Ga2BAs2Sb in I-4m2 was studied in PET-OMAD-S (machine-learned potential), where its second-order elastic constant C<sub>44</sub> equals 47.91 GPa, its Poisson's ratio from the Hill-averaged bulk and shear moduli equals 0.278, its empirically estimated Vickers hardness equals 5.850 GPa, its longitudinal sound velocity v<sub>l</sub> (polycrystalline) equals 4.761 km/s, its v<sub>t</sub> (polycrystal) equals 2.640 km/s and its Debye temperature from elastic constants equals 317.3 K.
Within SevenNet-0 (machine-learned potential), tetragonal AuInBi in No. 129 is found to have a second-order elastic constant C<sub>44</sub> of 4.50 GPa, a Poisson's ratio from the Hill-averaged bulk and shear moduli of 0.431, a longitudinal sound velocity v<sub>l</sub> (polycrystalline) of 2.356 km/s, a v<sub>t</sub> (polycrystal) of 0.822 km/s and a Debye temperature from elastic constants of 92.08 K.
NiRu in P4/mmm was studied in PET-OMAD-S (machine-learned potential), where its second-order elastic constant C<sub>44</sub> equals 176.9 GPa, its Poisson's ratio from the Hill-averaged bulk and shear moduli equals 0.299, its longitudinal sound velocity v<sub>l</sub> (polycrystalline) equals 6.301 km/s, its v<sub>t</sub> (polycrystal) equals 3.376 km/s and its Debye temperature from elastic constants equals 491.1 K.
tetragonal In<sub>2</sub>AlPSb<sub>2</sub> in No. 119 was studied in PET-OMAD-S (machine-learned potential), where its second-order elastic constant C<sub>44</sub> equals 32.34 GPa, its Poisson's ratio from the Hill-averaged bulk and shear moduli equals 0.290, its empirically estimated Vickers hardness equals 3.723 GPa, its longitudinal sound velocity v<sub>l</sub> (polycrystalline) equals 4.090 km/s, its v<sub>t</sub> (polycrystal) equals 2.223 km/s and its Debye temperature from elastic constants equals 239.1 K.
tetragonal InGa<sub>3</sub>P<sub>4</sub> in No. 115 was studied in PET-OMAD-S (machine-learned potential), where its second-order elastic constant C<sub>44</sub> equals 49.70 GPa, its Poisson's ratio from the Hill-averaged bulk and shear moduli equals 0.279, its empirically estimated Vickers hardness equals 5.793 GPa, its longitudinal sound velocity v<sub>l</sub> (polycrystalline) equals 5.364 km/s, its v<sub>t</sub> (polycrystal) equals 2.969 km/s and its Debye temperature from elastic constants equals 354.9 K.
Within GGA-PBEsol, tetragonal Ga<sub>2</sub>PN in No. 115 is found to have a second-order elastic constant C<sub>44</sub> of 84.31 GPa, a Poisson's ratio from the Hill-averaged bulk and shear moduli of 0.264, an empirically estimated Vickers hardness of 10.02 GPa, a longitudinal sound velocity v<sub>l</sub> (polycrystalline) of 6.442 km/s, a v<sub>t</sub> (polycrystal) of 3.650 km/s and a Debye temperature from elastic constants of 486.0 K.
In the lab, CaO (Fm-3m) at ambient pressure shows a Poisson's ratio of 0.21 (isotropic average of measured elastic constants). In the lab, CaO (NaCl type, Fm-3m) at ambient pressure shows a C44 of 81 GPa (single crystal, 298 K). In the lab, CaO (lime, Fm-3m) at ambient pressure shows a transverse speed of sound of 4.812 km/s (polycrystal, 298 K, 98% dense, ultrasonic interferometry). In the lab, CaO (rock salt, Fm-3m) at ambient pressure shows a longitudinal speed of sound of 8.211 km/s (single crystal, 298 K, Hill average from single-crystal constants, ultrasonic pulse) and a Debye temperature of 674.9 K (298 K, from elastic constants, Hill average, pulse ultrasonics). Within GGA-PBEsol, rock-salt calcia in No. 225 (pressure: 12 GPa) is found to have a second-order elastic constant C<sub>44</sub> of 77.24 GPa, a Poisson's ratio from the Hill-averaged bulk and shear moduli of 0.258, a longitudinal sound velocity v<sub>l</sub> (polycrystalline) of 8.871 km/s, a v<sub>t</sub> (polycrystal) of 5.069 km/s and a Debye temperature from elastic constants of 723.8 K.
Within PET-OMat-S (machine-learned potential), trigonal ScInAlN<sub>3</sub> in No. 156 is found to have a second-order elastic constant C<sub>44</sub> of 96.83 GPa, a Poisson's ratio from the Hill-averaged bulk and shear moduli of 0.260, a longitudinal sound velocity v<sub>l</sub> (polycrystalline) of 7.666 km/s, a v<sub>t</sub> (polycrystal) of 4.368 km/s and a Debye temperature from elastic constants of 650.0 K.
tetragonal TiNb<sub>2</sub>Al in No. 123 was studied in r²SCAN, where its second-order elastic constant C<sub>44</sub> equals 58.50 GPa, its unscreened plasma energy averaged over polarisation directions equals 4.310 eV, its in-plane Drude plasma frequency equals 4.226 eV, its ħω_p,c equals 4.474 eV, its bulk resistivity × MFP, directional mean equals 9.486 10⁻¹⁶ Ω m² and its product of resistivity and electron mean free path in the ab plane equals 9.172 10⁻¹⁶ Ω m².
cubic AgNi<sub>2</sub>Sn in No. 225 was studied in vdW-DF-cx, where its second-order elastic constant C<sub>44</sub> equals 86.56 GPa and its Poisson's ratio from the Hill-averaged bulk and shear moduli equals 0.388.
Within GGA-PBEsol, tetragonal KMgSb in No. 129 is found to have a second-order elastic constant C<sub>44</sub> of 11.51 GPa, a highest Γ-point phonon frequency of the simulation cell of 268.6 cm-1, a Poisson's ratio from the Hill-averaged bulk and shear moduli of 0.240, a longitudinal sound velocity v<sub>l</sub> (polycrystalline) of 3.697 km/s, a v<sub>t</sub> (polycrystal) of 2.161 km/s and a Debye temperature from elastic constants of 226.4 K.
Measurements on Al2Cu (I4/mcm) at ambient pressure find a Poisson's ratio of 0.34 (4.2 K, ultrasonic pulse-echo) and a Debye temperature of 402 K (single crystal, from elastic constants, pulse-echo-overlap elastic constants at 4.2 K). Within PET-OMAD-S (machine-learned potential), θ-Al<sub>2</sub>Cu (pressure: 1.5 GPa) is found to have a second-order elastic constant C<sub>44</sub> of 31.22 GPa, a Poisson's ratio from the Hill-averaged bulk and shear moduli of 0.346, a longitudinal sound velocity v<sub>l</sub> (polycrystalline) of 5.893 km/s, a v<sub>t</sub> (polycrystal) of 2.856 km/s and a Debye temperature from elastic constants of 394.1 K.
In the lab, BAs (F-43m) shows a C44 of 173 GPa (single crystal, 295 K, picosecond interferometry), a Poisson's ratio of 0.22 (cubic), a microindentation hardness of 19 GPa (sphalerite, approximate value) and a Debye temperature of 800 K (zincblende). Within GGA-PBEsol, zinc-blende boron arsenide is found to have a second-order elastic constant C<sub>44</sub> of 150.0 GPa, a Poisson's ratio from the Hill-averaged bulk and shear moduli of 0.148, an empirically estimated Vickers hardness of 19.48 GPa, a longitudinal sound velocity v<sub>l</sub> (polycrystalline) of 7.713 km/s, a v<sub>t</sub> (polycrystal) of 4.957 km/s and a Debye temperature from elastic constants of 679.7 K.
Experiment gives MgSiO3 (R-3) a C44 of 106 GPa (ilmenite, single crystal), a Poisson's ratio of 0.24 (akimotoite), a longitudinal speed of sound of 10.01 km/s (Brillouin scattering), a transverse speed of sound of 5.89 km/s (akimotoite) and a Debye temperature of 943 K (from elastic constants, from the density and sound velocities measured by Weidner and Ito). Within PET-OMAD-S (machine-learned potential), akimotoite (magnesium metasilicate) in No. 148 is found to have a second-order elastic constant C<sub>44</sub> of 103.3 GPa, a highest Γ-point phonon frequency of the simulation cell of 774.0 cm-1, a Poisson's ratio from the Hill-averaged bulk and shear moduli of 0.238, a longitudinal sound velocity v<sub>l</sub> (polycrystalline) of 9.814 km/s, a v<sub>t</sub> (polycrystal) of 5.753 km/s and a Debye temperature from elastic constants of 918.1 K.
Within GGA-PBEsol, Ga3NP2 in P3m1 is found to have a second-order elastic constant C<sub>44</sub> of 50.04 GPa, a Poisson's ratio from the Hill-averaged bulk and shear moduli of 0.275, an empirically estimated Vickers hardness of 7.921 GPa, a longitudinal sound velocity v<sub>l</sub> (polycrystalline) of 6.046 km/s, a v<sub>t</sub> (polycrystal) of 3.371 km/s and a Debye temperature from elastic constants of 433.8 K.
rock-salt CaTe in Fm-3m was studied in GGA-PBEsol, where its second-order elastic constant C<sub>44</sub> equals 18.72 GPa, its Poisson's ratio from the Hill-averaged bulk and shear moduli equals 0.240, its longitudinal sound velocity v<sub>l</sub> (polycrystalline) equals 4.091 km/s, its v<sub>t</sub> (polycrystal) equals 2.394 km/s and its Debye temperature from elastic constants equals 251.2 K.